crystal, symmetry, system, theory, remark, result, experiment
Th3Pb2, P4/mbm, -, PBEsol, -, B0 80 GPa, -
cubic Ga3Lu, Pm-3m, -, r2SCAN, -, calculated density 8.796 g/cm³; average distance from each atom to its closest neighbor 2.949 Å; unit cell dimension a 4.170 Å; average of the 12 shortest interatomic distances from the Lu site 2.949 Å, a = 4.169 Å (diffraction)
Ca2AgSn, Amm2, -, PBEsol, -, unit cell dimension a 4.846 Å; cell parameter along the b axis 3.747 Å; c lattice constant 11.79 Å; calculated density 4.759 g/cm³; average distance from each atom to its closest neighbor 3.079 Å, -
wurtzite InAs, P63mc, +3% biaxial strain in the (0001) plane, LDA, -, lowest zone-center optical phonon frequency (negative if imaginary) 39.29 cm^-1, -
rock-salt lead monotelluride, -, -, PBEsol, without LO-TO splitting, highest-frequency Γ mode without LO–TO splitting 46 cm^-1, "highest zone-centre phonon = 31.7 cm⁻¹ (a transverse optical mode, at 300 K)"
Sc2PbHfO6, Pmn21, -, PBE, -, harmonic average of the effective mass of holes over crystal directions 1.892 m0, -
indium monoiodide, -, two-dimensional crystal, HSE06@PBE, -, calculated VBM–CBM gap 2.8 eV, -
LiFeI4, -, sheet, PBE, -, vacuum work function 5.5 eV, -
hexagonal HSeY, P-6m2, +0.5% (0001) biaxial strain, mBJ+SOC, -, calculated Eg^dir 2.531 eV, -
Ti6GaPb, P-6m2, at 4 GPa, PBE, -, unit cell dimension a 5.782 Å; c lattice constant 4.690 Å; calculated density 6.898 g/cm³; average distance from each atom to its closest neighbor 2.856 Å; minimum distance from Ga to its nearest neighbors 2.869 Å; longest Ga bond length in the first coordination shell 2.891 Å, -
WC-type tantalum(III) nitride, -, "(0001) in-plane biaxial strain of +3%, no out-of-plane cell relaxation", PBE, -, lowest zone-center optical phonon frequency (negative if imaginary) 463.6 cm^-1, -
rhombohedral GaO4TlZn, R3m, -, HSE06, -, calculated VBM–CBM gap 1.9 eV, -